r2SCAN gives ZnAlAsS (R3m, #160) a ρ_calc of 3.89 g/cm³, a decomposition energy ΔEd (compound minus competing phases) of 3 meV/atom and an E_coh per atom of 3.52 eV per atom.
r2SCAN gives CePdGa6 (P4/mmm, #123) a V/N of 18.7 Å3/atom.
r²SCAN+rVV10 predicts that β-ZnP2 (P21/c) has a maximum acousto-optic figure of merit M2 for longitudinal waves of 5.38 10⁻¹⁵ s³/kg, a Brillouin figure (n⁷p²/ρv)_max of 782.3 10⁻⁹ m² s/kg, a pressure coefficient of the mean refractive index of 3.93 10⁻³ per GPa and a max. stress optical coefficient (SOC) of 26.1 per TPa.
r²SCANh, of the electrons alone, at long wavelengths predicts that LaAgO2 (R-3m) has a linear birefringence of 0.059 and an optical refractive index of 2.056.
r2SCAN predicts that Sc7In3 (Cmmm, #65) has a modulus of rigidity of 38 GPa and an elastic modulus (E) of 96 GPa.
HSE06 predicts that Ca4Ta2O9 (P-3c1, #165) has a calculated E_gap of 6.29 eV.
Measurements on K2ZrGe2O7 (C2/c) find a volume of 14.42 Å³/atom (diffraction). LDA predicts that K2ZrGe2O7 (C2/c, #15) has a V/N of 13.8 Å3/atom.
r2SCAN predicts that BaCu4O4 (P4/nbm, #125) (remark: the magnetic order is undecided) has a max. atomic moment of 0.37 μ_B, a magnetisation μ0M of 0.18 T, an absolute spin polarisation at the Fermi level of 95 % and an energy of the lowest non-ferromagnetic order relative to the ferromagnetic state of 0.0 meV per magnetic atom.
r2SCAN gives Pt2Cu3 (R-3m, #166) an intermediate principal plasma energy normalized to the largest of 1, a solar-weighted absorptance of a planar surface of 27 %, a visible light transmission (VLT) at 10 nm film thickness of 28 %, a localised surface plasmon Q factor (−ε1/ε2) for 633 nm light of 0.97, a reflectance at 633 nm of 73 % and a polarised reflectance contrast ΔR at 633 nm of 0 points.
r2SCAN predicts that W3Mo4 (217) (I4/mmm, #139) has a γ_surf of 3.37 J/m^2.
r²SCAN's bands fitted to HSE06's (with spin-orbit coupling) gives Ag2CdGeTe4 (I-4, #82) an energy gap Eg of the band structure used, at the HSE06+SOC level of 0.64 eV.
r2SCAN predicts that Y2Os5P2 (P4/mmm, #123) has a compression modulus of 204 GPa.
r2SCAN predicts that SrAl2SiO3N2 (P212121, #19) has a formation energy of -2.55 eV per atom.
r2SCAN predicts that PrIrIn2 (Cmcm, #63) has a V/N of 23.0 Å3/atom.
r2SCAN predicts that RbGe3As3 (Pnma, #62) has a ρ_calc of 4.52 g/cm³, a decomposition energy ΔEd (compound minus competing phases) of -9 meV/atom and an E_coh per atom of 3.26 eV per atom.
r2SCAN predicts that orthorhombic BaZn2As2 has a calculated Kane energy parameter of the lowest vertical band-to-band transition of 0.00 eV.
r2SCAN gives La2Co2Cl (P-6m2, #187) a formation energy of -0.83 eV per atom.
r2SCAN predicts that Zr2Fe3Si (P63/mmc) has a max. atomic moment of 2.23 μ_B, a magnetisation μ0M of 0.59 T, an absolute spin polarisation at the Fermi level of 31 % and an energy of the lowest non-ferromagnetic order relative to the ferromagnetic state of 9 meV per magnetic atom.
Measurements on LiMnO2 (orthorhombic, Pmmn) find a density of 4.2 g/cm³. r2SCAN gives tetragonal lithium manganese(III) oxide a ρ_calc of 4.25 g/cm³, a decomposition energy ΔEd (compound minus competing phases) of 18 meV/atom and an E_coh per atom of 4.81 eV per atom.
the bands' velocities (r²SCAN, with PBEsol's spin-orbit correction) gives Zr2SnSi3 (Pmmn) a bare plasma frequency from the r2SCAN functional, after any correction for spin-orbit effects of 3.32 eV.
Boltzmann equation in r²SCAN+U, with Mg's mass set to 58.7 predicts that MgNi2F6 (P42/mnm, #136) (temperature: 300, grain: 20, mass of: Mg, mass: 58.7) (remark: without scattering by spins) has a lattice thermal conductivity along the b axis at 300 K (BTE, r2SCAN+U) with the atomic mass of one element modified of 13.26 W/mK, a κph ∥ c (300 K, phonon BTE, r2SCAN+U, mass of one atomic species changed) of 20.07 W/mK and a mean LTC at 300 K and 20 nm grain size from BTE calculations in r2SCAN with a Hubbard U correction after changing one element's atomic mass of 6.98 W/mK.
r2SCAN gives Hf3C2S (P63/mmc) a modulus of rigidity of 145 GPa and an elastic modulus (E) of 349 GPa.
r²SCAN+U predicts that Sr2CaCu6(BO3)6 (C2, #5) has a modulus of rigidity of 34 GPa and an elastic modulus (E) of 90 GPa.
phonons at Γ and the response to a field (r²SCAN) predicts that Cu4HfSe4 (P-43m, #215) (temperature: 600, bands: hse06, carriers: electrons, doping: 19) has a static dielectric constant εs (AMSET input) of 9.3 and an effective polar-mode energy Epo of 21 meV.